compound & symmetry & measured & theory & mean atomic volume [Å^3/atom] \\
\hline
tetragonal Mg$_8$Ru & I4/mmm & - & DFT-r2SCAN & 20.2 \\
trigonal Na$_2$PtC$_2$ & P$\bar{3}$m1 & - & r2SCAN+rVV10 & 17.7 \\
trigonal K$_2$Sr$_2$Si$_2$O$_7$ & P$\bar{3}$1m & - & DFT-r2SCAN & 14.9 \\
tetragonal Sr$_4$Mo$_3$O$_{10}$ & I4/mmm & - & r2SCAN+rVV10 & 13.2 \\
cubic Ba$_2$YBiO$_6$ & Fm$\bar{3}$m & volume 15.73 Å³/atom (diffraction) & HSE06+D3 & 15.3 \\
Sm2(CN2)3 & C2/m & - & optB86b-vdW & 13.5 \\
half-Heusler ZrIrAs & F$\bar{4}$3m & - & DFT-r2SCAN & 19.1 \\
tetragonal La$_2$Ni$_4$ZnSi$_3$ & P4mm & - & DFT-r2SCAN & 16.6 \\
NaSrZrSbO6 & F-43m & - & DFT-r2SCAN & 13.1 \\
rhombohedral Ca$_2$TmSbO$_6$ & R$\bar{3}$ & - & DFT-HSE06 & 13.1 \\
tetragonal Nb$_3$Cu$_2$ & I4/mmm & - & DFT-r2SCAN & 15.7 \\
karrooite (MgTi$_2$O$_5$) & Cmcm & volume 11.37 Å³/atom (diffraction) & DFT-HSE06 & 11.3 \\
trigonal Ti$_4$Ga$_2$CN & P$\bar{3}$m1 & - & DFT-r2SCAN & 13.3 \\
NaNi(SO4)F & C2/c & - & r2SCAN+U & 11.3 \\
tetragonal Sm$_2$Pd$_2$In & P4/mbm & - & DFT-r2SCAN & 22.9 \\
tetragonal Ba$_3$SiO$_5$ & I4/mcm & volume 16.62 Å³/atom (diffraction) & r2SCAN0 & 16.5 \\
hexagonal Ge2Sb2Te5 & P-3m1 & - & rev-vdW-DF2 & 30.4 \\
CaHfN2 & R-3m & - & r2SCAN+rVV10 & 12.9 \\
SrMgAg2 & Pna21 & - & DFT-r2SCAN & 24.8 \\
hexagonal ordered In$_{0.25}$Ga$_{0.75}$Se & P6$_3$mc & - & r2SCAN+rVV10 & 25.7 \\
orthorhombic ScMn$_2$SiC & Cmcm & - & DFT-r2SCAN & 12.8 \\
tetragonal Ti$_3$Co$_5$B$_2$ & P4/mbm & volume 10.95 Å³/atom (diffraction) & DFT-r2SCAN & 10.8 \\
orthorhombic Gd$_2$In$_5$ & Cmmm & - & DFT-r2SCAN & 25.2 \\
monoclinic Li$_4$Ni$_3$Sn(PO$_4$)$_4$ & Pm & - & r2SCAN+U & 10.7 \\
cubic Tb$_4$Zn$_3$Al & Im$\bar{3}$m & - & DFT-r2SCAN & 22.9 \\
rocksalt SrTe & Fm$\bar{3}$m & - & DFT-r2SCAN & 37.7 \\
tetragonal Si$_2$BP & I$\bar{4}$2d & - & DFT-r2SCAN & 15.2 \\
monoclinic Bi$_3$ScS$_6$ & P2$_1$/m & - & r2SCAN+rVV10 & 23.0 \\
monoclinic BaBiBS$_4$ & C2/m & volume 24.76 Å³/atom (293 K, diffraction) & DFT-r2SCAN & 25.6 \\
trigonal K$_3$Tl(TeO$_3$)$_2$ & P$\bar{3}$ & - & DFT-HSE06 & 21.2 \\
orthorhombic Pb$_2$In$_3$Br$_7$ & Cmc2$_1$ & - & DFT-r2SCAN & 36.7 \\
FeCo5 & Cmmm & - & DFT-r2SCAN & 10.9 \\